First-principles data

crystal  symmetry  system  observed  theory  remark  optical dielectric constant
scheelite-type BaMoO4  I41/a  -  -  GGA-PBE  -  3.49
gamma-CuBr  -  -  electronic permittivity = 4.062  GGA-PBE  -  6.30
rock-salt LiBr  Fm-3m  on the r2SCAN structure  electronic permittivity = 3.2 (from n squared)  r2SCAN with independent particles and HSE06's gap  -  3.31
orthorhombic Bi2S3  -  r2SCAN-D4 optimized structure  electronic permittivity = 10.9 (orthorhombic)  r²SCAN  -  11.6
tetragonal AgGaS2  -  -  electronic permittivity = 5.7 (chalcopyrite)  r²SCAN  -  6.20
Dy3 Ga5 O12  Ia-3d, #230  HSE06+D3-optimized structure  -  HSE  -  3.67
chalcopyrite AgGaTe2  -  lattice parameters and atomic positions from r2SCAN+rVV10  electronic permittivity = 11.86 (in the basal plane, 300 K)  r2SCAN+rVV10 with independent particles and r2SCAN+rVV10's gap  -  10.4
pyrite FeS2  -  -  electronic permittivity = 21.32 (infrared reflectivity oscillator fit)  r2SCANh  -  11.1
Ga1 Li1 O2  Pna2_1, #33  -  electronic permittivity = 2.9 (along b, spectroscopic ellipsometry)  LDA  -  3.34
weissbergite (TlSbS2)  -  -  electronic permittivity = 10.732 (300 K, refractive index dispersion)  revPBE  -  5.31
Ba2ZnWO6  Fm-3m  -  -  GGA-PBE  -  4.91
Ca1 O6 V2  C2/m, #12  r2SCAN-D4 optimized structure  -  r²SCAN  -  3.71
diopside (CaMgSi2O6)  -  -  -  LDA  -  3.07
rock-salt SrO  Fm-3m  -  electronic permittivity = 3.31 (NaCl type)  GGA-PBE  -  3.79
As1 Ga1  -  r2SCAN-optimized structure  electronic permittivity = 10.88 (300 K, derived from static permittivity and phonon energies by Lyddane-Sachs-Teller relation)  HSE  on the structure from r²SCAN  10.8
rock-salt CaSe  Fm-3m  -  electronic permittivity = 5.04 (rock-salt)  RPBE  -  5.43
O3 Sc1 Sm1  Pnma, #62  -  -  r2SCANh  -  4.26
langasite-type Sr3Ga3TaSi2O14  -  -  -  HSE06+D3  -  3.12
orthorhombic CuGeO3  Pmma  -  electronic permittivity = 3 (along y)  BLYP  it relaxed far from the starting structure  4.29
huebnerite MnWO4  -  -  electronic permittivity = 6.25 (monoclinic wolframite-type, single crystal, along c, 10 K, polarized infrared reflectivity)  revPBE+D3  D3 may have made this false  8.02
spinel CoCr2O4  -  -  -  HSEsol  -  4.84
Ba2 Ge2 O8 Ti1  Cmm2, #35  -  -  r2SCAN0  -  3.01
cubic SrF2  Fm-3m  -  electronic permittivity = 2.08 (fluorite)  HSE  -  2.09
CdCl2-type CoCl2  -  r2SCAN-optimized structure  -  HSE  on the structure from r²SCAN  3.27
LiCuVO4  Imma  on the r2SCAN+rVV10 structure  -  HSE  on the structure from r²SCAN+rVV10  4.28
dolomite (CaMg(CO3)2)  -  -  -  revPBE+D3  -  2.75
seligmannite (PbCuAsS3)  -  -  -  BLYP  -  8.02
zinc-blende AlAs  F-43m  -  electronic permittivity = 8.2 (zinc-blende)  HSE06+D3  -  8.05
rutile SnO2  P4_2/mnm, #136  r2SCAN-optimized structure  electronic permittivity = 4 (rutile)  GGA-PBEsol  on the structure from r²SCAN  4.64
rutile MgF2  -  -  electronic permittivity = 1.9 (rutile)  LDA  -  2.06
orthorhombic LaGaO3  Pnma, #62  -  -  PBE+D3  -  5.03
orthorhombic perovskite NdScO3  -  -  -  GGA-PBEsol  -  4.96